formula & symmetry & system & theory & remark & calculated band gap [eV] & experimental value \\
\hline
beta-BaZn2As2 & I4/mmm & no spin & r2SCAN & - & 0.00 & BaZn2As2 (tetragonal ThCr2Si2-type (beta), I4/mmm): band gap 0.23 eV (ceramic, four-probe dc conductivity) \\
LaVF7 & Pmmn & - & HSE06 & - & 3.44 & - \\
Na5LiSb2 & P-6m2 & start: r²SCAN & GW (G0W0@r²SCAN) & - & 1.63 & - \\
ReCN & P6$_3$mc, hexagonal & - & HSE06 & - & 1.09 & - \\
Ra$_3$AsI$_3$ & C2, monoclinic & - & r²SCAN+rVV10 & - & 1.69 & - \\
Cs$_2$PdHg & Fm-3m, cubic & - & r2SCAN & - & 0.00 & - \\
Mn4WN5 & P63/mmc & - & r2SCAN & - & 0.00 & - \\
Cu$_2$MgAl$_2$Te$_5$ & C2, monoclinic & - & HSE06 & - & 2.23 & - \\
rhombohedral lead metaniobate & R3m, rhombohedral & - & HSE06 & - & 4.13 & - \\
SrZr$_2$N$_2$I$_4$ & P2$_1$/m, monoclinic & - & HSE06 & - & 2.15 & - \\
Rb$_2$CuSbBr$_6$ & I4/m, tetragonal & - & HSEsol & - & 1.42 & - \\
HfNbOs2 & Fm-3m & - & r2SCAN & - & 0.00 & - \\
KNiBr$_3$ & Pnma, orthorhombic & - & r²SCAN+rVV10 & - & 1.95 & - \\
TaSeBr & P-1, triclinic & - & r2SCAN & - & 0.13 & - \\
CH$_3$BF$_2$ & P2$_1$/m, monoclinic & - & r²SCAN+D4 & - & 7.86 & - \\
NaMgFe$_2$O$_4$ & R-3m, rhombohedral & - & r2SCAN & - & 0.00 & - \\
magnesium sulfate (MgSO$_4$) & I-42m, tetragonal & - & HSE06 & - & 7.23 & - \\
Li2Zn2W3O12 & P1 & - & HSE06 & - & 5.16 & - \\
Li2CuO2 & P21/c & - & r²SCAN+rVV10 & - & 1.13 & - \\
Rb2OsO4 & P-62m & - & HSE06 & - & 2.49 & - \\
Nd2Fe14Co3C3 & R-3m & - & r2SCAN & 4f levels left out & 0.00 & - \\
NH4CdCl3-type strontium hafnium selenide & - & - & HSE06 & - & 0.89 & - \\
lithium superoxide (LiO$_2$) & P2$_1$2$_1$2, orthorhombic & non-spin-polarized & r²SCAN+rVV10 & - & 0.10 & - \\
Na$_2$BeH$_4$ & Fddd, orthorhombic & - & HSE06 & - & 6.00 & - \\